First-principles data

Hf3RuZn2 (space group P4/mmm) was studied in r2SCAN, where its room-temperature resistivity equals 29.3 μΩ cm.
When unstrained In2S3 (beta, I41/amd) is measured, the highest zone-centre phonon is 368 cm⁻¹ (300 K, Raman). In2S3 (space group R-3c) (-1% biaxial strain in the (11-20) plane) was studied in PBEsol (remark: without LO-TO splitting), where its highest-frequency Γ mode without LO–TO splitting equals 341 cm-1.
Ag3Si2 (space group R-3m) was studied in r2SCAN, where its heat of formation equals 0.34 eV/atom.
Within HSE06, LuO2 (space group C2/m) is found to have a computed VBM–CBM gap of 5.93 eV.
HfZr2Se3Te3 (space group P3m1) (at 1.5 GPa) was studied in r2SCAN+D3(BJ), where its relative volume change equals -4.524 %.
Within TM, MgTiRhTl (space group F-43m) is found to have a heat of formation of -0.20 eV/atom.
Mg5SSeTe3 (space group R3m) was studied in HISS, where its volume equals 29.6 Å^3/atom.
Within PBEsol, LaLuCu2O4 (space group P-3m1) is found to have a heat of formation of -2.33 eV/atom.
Within SevenNet-0 (machine-learned potential), FeNi2Te3 (space group R-3c) is found to have a K_0 of 101 GPa.
AuAgS4 (space group P2/c) was studied in r2SCAN, where its volume equals 20.9 Å^3/atom.
Within r2SCAN, AgIn (space group I41/amd) is found to have a ρλ perpendicular to the c-axis of 9.021 10⁻¹⁶ Ω m² and a ρ_0λ along c of 8.845 10⁻¹⁶ Ω m².
Within PBEsol, RuCoNiAl3 (space group P4mm) is found to have a heat of formation of -0.65 eV/atom.
Within r2SCAN, chalcopyrite magnesium silicon diphosphide (space group I-42d) (-1.5% strain applied along the [001] axis) is found to have a strain-induced change in total energy of 0.606 meV atom⁻¹ and a longitudinal stress in uniaxial tension (+) or compression (−) of -0.593 GPa.
Within r2SCAN+D3(BJ), Sc5InGaN7 (space group R3m) (remark: doubtful: it includes the strain energy of another functional's geometry) is found to have a heat of formation of -1.63 eV/atom.
Within HSE06, Sn2As2STe4 (space group P-3m1) (on the lattice of Sn2Sb2STe4) is found to have a computed minimum direct band gap of 0.671 eV.
In3Al3P5As (space group Cm) (same cell size and shape as In3Al3P5Sb) was studied in HISS, where its computed minimum direct band gap equals 2.528 eV.